Simulation summary

Calculations on Na₄O₆Ti₃ in R-3m with r2SCAN meta-GGA yield a volume of 11.9 Å³/atom.
Calculations on Cl₇CsFeW in P4₂/mmc with r²SCAN+rVV10 yield a largest atomic moment of 3.48 μB, a magnetisation of 0.00 T and a lead of parallel spins over the best other order of -84 meV per magnetic atom.
With r2SCAN meta-GGA, we obtain for AuDySi in P6₃mc a density of 10.50 g/cm³, an energy above competing phases of -19 meV/atom and a states at Fermi level of 0.40 per eV per atom.
Calculations on Ge₂Mo₃V₃ in R32 with r2SCAN meta-GGA yield a bulk modulus of 229 GPa.
With r²SCAN+rVV10, we obtain for Br₁₂Gd₂Na₃Rb₃ in P1 (remark: the magnetic order is undecided) a largest atomic moment of 6.97 μB, a magnetisation of 0.25 T and a lead of parallel spins over the best other order of 0.0 meV per magnetic atom.
Calculations on CaBe2F6 in P2 with r2SCAN meta-GGA yield a net moment of 0.00 μB/atom.
Calculations on NpPtSb in F-43m with r²SCAN+rVV10 yield a net moment of 0.00 μB/atom.
With r2SCAN meta-GGA, we obtain for Al₃Hf₅N in P6₃/mcm a volume of 17.6 Å³/atom.
Calculations on β-gallium oxide hydroxide with r2SCAN meta-GGA yield a volume of 7.9 Å³/atom. Experiment gives GaO(OH) (Pnma) a volume of 8.21 Å³/atom (303 K, diffraction).
With GGA-PBE, we obtain for B₂Fe₃Hf in P6/mmm (spin-paired calculation) a bulk modulus of 254 GPa.
Calculations on KSnAs in P63mc with vdW-DF3-opt2 yield a volume of 31.3 Å³/atom. Measurements on KSnAs (P63mc) find a volume of 31.13 Å³/atom (diffraction).
With r2SCAN meta-GGA, we obtain for BeLi₃O₃Rb in P2₁ a volume of 10.8 Å³/atom.
With r2SCAN meta-GGA, we obtain for Hg₄Li₃Mg in Im-3m a volume of 18.7 Å³/atom.
With r2SCAN meta-GGA, we obtain for Ce2Ni2Sn in Immm a net moment of 0.40 μB/atom.
Calculations on Br₆TeTl₂ in Fm-3m with r²SCAN+rVV10 yield a density of 5.77 g/cm³, an energy above competing phases of 15 meV/atom and a cohesive energy of 2.44 eV/atom.
With HSE06 hybrid DFT, we obtain for BaCdO₂ in Pnma a net moment of 0.00 μB/atom.
Calculations on HfTaN3 in Pnma with r2SCAN meta-GGA yield a density of 12.74 g/cm³, an energy above competing phases of 87 meV/atom, a cohesive energy of 7.20 eV/atom and a states at Fermi level of 0.07 per eV per atom.
Calculations on Cl₆CuTh in C2 with r2SCAN meta-GGA yield a volume of 30.2 Å³/atom.
With r2SCAN meta-GGA, we obtain for In₂LiRu in Fm-3m a volume of 16.9 Å³/atom. Experiment gives it a volume of 16.69 Å³/atom (diffraction).
Calculations on potassium barium orthophosphate in Pnma with r2SCAN meta-GGA yield an energy of formation of -2.90 eV/atom.
With an optimally tuned hybrid (PBE-based, with a spin-orbit correction), we obtain for lead bromide fluoride in P4/nmm a calculated excess of the least direct gap over the band gap, by the optimally tuned hybrid of 0.00 eV.
With r²SCAN+rVV10, we obtain for I₁₂NSc₇ in R-3 a net moment of 0.00 μB/atom.
With HSE06 hybrid DFT, we obtain for Ca₂NiO₆Os in P2₁/c a band gap by HSE06 of 0.97 eV. In the lab, it shows a band gap of 0.33 eV (polycrystal, transport gap from activated four-probe dc conductivity).
With diffusion Monte Carlo on cohesion (with LDA's fixed nodes), we obtain for MgO₆Pb₂Te in R-3 a cohesive energy by diffusion Monte Carlo of 4.16 eV per atom.
Calculations on CsFeO₄V in I-4 with r2SCAN meta-GGA yield a volume of 20.3 Å³/atom.
With r2SCAN meta-GGA, we obtain for Ce₂MgOs in P4/mmm a net moment of 0.24 μB/atom.
With r2SCAN meta-GGA, we obtain for AlFe₂V in Fm-3m a density of 6.96 g/cm³ and a cohesive energy of 4.66 eV/atom.
Calculations on Pb3O4 in P42/mbc (gap: HSE06, wavelength: 589, thickness: 500) with r²SCAN with independent particles and HSE06's gap, where absorption reaches 1 per μm (remark: by direct transitions alone, 0.09 eV above the indirect gap) yield a photon energy at which absorption reaches 1 per μm of 2.18 eV.
With r2SCAN meta-GGA, we obtain for ruthenia in Pa-3 a shear modulus of 159.1 GPa and a Young's modulus of 398 GPa.
Calculations on Cs2LiCrF6 in Fm-3m with r²SCAN+U (remark: the magnetic order is undecided) yield a net moment of 0.30 μB/atom.
With GGA-PBE, we obtain for layered antiperovskite Li7O2Br3 in I4/mmm a calculated least direct gap of 4.04 eV.
Calculations on AuInP₂ in C222₁ with r2SCAN meta-GGA yield a net moment of 0.00 μB/atom.